At the AM05 level, UAsTe (P4/nmm) (+4.5% biaxial strain in the (001) plane) shows a magnetization M of 0.71 μB per atom. Measurements on unstrained UAsTe (I4/mmm) find a saturation moment per atom of 0.43 μB (magnetization).

According to PBEsol, MnPd5Co6 (No. 65) has a magnetization M of 1.29 μB per atom.

At the PBEsol+SOC level, Sc2CrAg (No. 123) shows a magnetization M of 0.51 μB per atom.

According to PBEsol, Mn2FeAs (F-43m) (+1% biaxial strain in the (110) plane) has a magnetization M of 0.75 μB per atom.

At the AM05 level, MoPt3 (Pm-3m) (+1.5% biaxial strain in the (001) plane, other dimensions held) shows a magnetization M of 0.44 μB per atom.

According to rMS-RPBEl, Hf3CrN4 (No. 166) has a magnetization M of 0.24 μB per atom.

At the r2SCAN level, Ba3V2O7 (No. 139) (in the ferromagnetic phase) shows a magnetization M of 0.17 μB per atom.

According to optB88-vdW, Ti5Cu6Al (Immm) has a magnetization M of 0.33 μB per atom.

According to HSE06, GdTiO3 (P63/mmc) has a magnetization M of 1.40 μB per atom. Experimentally, GdTiO3 (phase not stated) has a saturation moment per atom of 1.2 μB (4.2 K, saturation at 6.0 T, magnetization).

According to PBEsol, Lu2Mn2O3Se2 (I4/mmm) (remark: not the ground state) has a magnetization M of 0.81 μB per atom.

According to BEEF-vdW, Mn2FeCoC4 (No. 82) has a magnetization M of 0.13 μB per atom.

At the r2SCAN level, Fe3Ru2Pt4Ni3 (P2/m) (remark: not the ground state) shows a magnetization M of 1.33 μB per atom.

At the AM05 level, CrMnSb2O8 (No. 65) shows a magnetization M of 0.58 μB per atom.

According to optPBE-vdW, Co2PdPtNi8 (No. 12) has a magnetization M of 0.75 μB per atom.

At the BEEF-vdW level, Sr2Mn2OSe2F2 (No. 139) (in the ferromagnetic phase) shows a magnetization M of 1.02 μB per atom.

At the r2SCAN level, CoPtCu6 (No. 187) shows a magnetization M of 0.22 μB per atom.

At the r2SCAN level, FeNi4Cd3 (No. 123) shows a magnetization M of 0.53 μB per atom.

At the SCAN+rVV10 level, Hf2MnFeIr2Al2 (P-4m2) shows a magnetization M of 0.50 μB per atom.

According to SOGGA, MnAg3 (P4/mmm) has a magnetization M of 0.00 μB per atom.

At the PBEsol level, Co3Ni (No. 166) ((0001) biaxial strain, ε_∥ = +3%, ε_⊥ = 0) shows a magnetization M of 1.44 μB per atom.

According to r2SCAN, Na3Mn2BiO6 (No. 5) ((001) biaxial strain, ε_∥ = +2.25%, ε_⊥ = 0) has a magnetization M of 0.00 μB per atom.

According to HSE06, NaCa2Fe2N3 (Cc) has a magnetization M of 0.00 μB per atom.

According to HSE06, MnB2GeO6 (No. 148) (AFM, alternating (10-10) planes) has a magnetization M of 0.00 μB per atom.

At the r2SCAN level, Co2AgCu2In (No. 156) shows a magnetization M of 0.50 μB per atom.